Simulation summary

crystal	space group	system	method	result	experiment
TlCl (thallium chloride)	Fm-3m	on the lattice of CsCl	PBEsol	incompressibility 4 GPa	unstrained TlCl (Pm-3m): bulk modulus 23.6 GPa
AlB<sub>2</sub>N<sub>2</sub>P	P3m1	-	PBEsol	incompressibility 202 GPa	-
CaWO<sub>4</sub> (calcium tungstate)	I4<sub>1</sub>/a	-	HSE06@PBE	calculated band-gap energy 5.86 eV	-
Sc<sub>2</sub>AlN<sub>3</sub>	I4/mmm	+1.5% uniaxial strain along [001]	TASK	electron effective mass m* 0.28 mₑ	-
VMoC	R3m	-	SevenNet-l3i5 (machine-learned potential)	incompressibility 224 GPa	-
NaNCO	R3m	-	PBE0@PBE	calculated minimum direct energy gap 6.823 eV	-
Ti2ZrC3	I4/mmm	on the lattice of Ti2VC3	PBEsol	electronic density of states near the Fermi level (within about 0.2 eV) 0.127 states/eV per atom; unscreened plasma energy averaged over polarisation directions 3.293 eV; intraband plasma energy for polarisation parallel to the c axis 3.366 eV; direction-averaged ρλ 27.25 10⁻¹⁶ Ω m²; ab-plane ρ × λ 28.41 10⁻¹⁶ Ω m²; ρ<sub>0λ</sub> along c 25.17 10⁻¹⁶ Ω m²	-
SrAlSiH	P3m1	-	GW (G0W0@PBE)	calculated band-gap energy 0.98 eV	optical gap 0.63 eV (at an unstated temperature, by optical absorption)
hR3-calcium disilicide	-	-	PBEsol	a 3.810 Å; c 15.67 Å; volumetric mass density 2.435 g/cm3; ⟨d<sub>NN</sub>⟩ 2.622 Å	a = 3.825, c = 15.882 Å (3-layer polytype, powder X-ray diffraction); CaSi2 (C12, R-3m): density 2.5 g/cm³
cubic boron arsenide	F-43m	+1.2% biaxial strain in the (111) plane	PBEsol	a 4.808 Å; volumetric mass density 5.123 g/cm3; ⟨d<sub>NN</sub>⟩ 2.069 Å; minimum distance from B to its nearest neighbors 2.069 Å; longest B–neighbour distance in the first coordination sphere 2.086 Å; perpendicular strain ε<sub>⊥</sub> along the (111) normal -0.288 %	unstrained BAs (cubic, F-43m): a = 4.778 Å; unstrained BAs (zincblende, F-43m): density 5.22 g/cm³ (300 K)
rock-salt strontium oxide	-	-	GW (G0W0@PBEsol)	calculated band-gap energy 4.90 eV	band gap 5.8 eV
HfSiC<sub>2</sub>	P-4m2	-	PBEsol	cell volume per atom 13.0 A^3/atom	-